DFT results

We ran r2SCAN on rocksalt zirconium nitride (uniaxial strain ε = -2.4% along [001]) and found that its near-Fermi-level density of states (DOS, window half-width ≈ 0.2 eV) is 0.317 states/eV per atom, its mean magnitude of the group velocity on the Fermi surface is 10.46 10⁵ m/s, its direction-averaged ω$_{p}$ is 8.994 eV, its intraband plasma energy for polarisation parallel to the basal plane is 8.890 eV, its c-axis Drude plasma frequency is 9.198 eV and its orientationally averaged ρλ figure of merit is 6.648 10⁻¹⁶ Ω m². Measurements on ZrN (Fm-3m) find a plasma energy of 7.35 eV (film, 295 K, Drude-Lorentz fit to published optical spectra) and a plasma energy of 8.08 eV (film, Drude-Lorentz fit to a published dielectric function).
We ran HSE06+D3 on C5N4 (R3c) (at 2 GPa) and found that its volume is 12.9 Å^3/atom.
We ran HSE06 on orthorhombic chromium monoboride (+1.5% shear, axes [001] and [010]) and found that its lowest zone-center optical phonon frequency (negative if imaginary) is 280.3 cm⁻¹.
When PbCs$_{2}$Cl$_{2}$At$_{2}$ (I4/mmm, #139) (uniaxial strain ε = -2% along [110]) is calculated with BEEF-vdW, the volume is 48.6 Å^3/atom.
We ran HISS on FeS (iron(II) sulfide) (P4/nmm, #129) (uniaxial strain ∥ [100]: +2%, transverse dimensions constant) and found that its calculated band gap is 0.00 eV. Experiment gives FeS (P-62c) a band gap of 0.1 eV (p-type).
When LiKO (P4/nmm, #129) is calculated with AK13, the electron band mass is 1.09 m_0.
When TaVTiC$_{3}$ (Imm2, #44) is calculated with LDA, the near-Fermi-level density of states (DOS, window half-width ≈ 0.2 eV) is 0.389 states/eV per atom.
When LiHgBiF6 (P3) (-0.5% uniaxial strain along [0001]) is calculated with HSE06, the calculated min. direct gap is 5.494 eV.